Computed values

With DFT-r2SCAN, we obtain for triclinic InTiO [No. 2] (remark: the magnetic order is undecided) a net magnetization of 0.0 μB/atom.
Calculations on orthorhombic Sr2NiGa5Si [No. 40] with DFT-r2SCAN yield a net magnetization of 0.0 μB/atom.
With DFT-r2SCAN, we obtain for tetragonal chromium monoselenide [No. 139] a net magnetization of 0.0 μB/atom.
With DFT-r2SCAN, we obtain for low-cristobalite AlPO4 [C2221] a mean atomic volume of 15 A^3/atom. When AlPO4 (P3121) is measured, the volume is 12.86 Å³/atom (diffraction).
Calculations on orthorhombic Sc3Mn2Si3 [No. 63] with DFT-r2SCAN yield a net magnetization of 0.0 μB/atom.
With DFT-r2SCAN, we obtain for BaAl2Si2 [Cmcm] a bulk modulus B of 60 GPa.
With r2SCAN+rVV10, we obtain for ScP [F-43m] a ΔE_f of -1.1 eV per atom. Measurements on ScP (Fm-3m) find a formation enthalpy of -343 kJ/mol (298 K, Knudsen effusion at 1767-2209 K).
With DFT-r2SCAN, we obtain for Ga [Immm] (no spin) a density ρ of 5.71 g/cm³, a cohesive energy of the solid of 2.80 eV per atom and a density of states at the Fermi level of 0.284 per eV per atom. In experiments on Ga (Cmce), the cohesive energy is 277 kJ/mol, or 2.87 eV per atom (heat of sublimation). In experiments on Ga (orthorhombic, Cmce), the density is 5.904 g/cm³.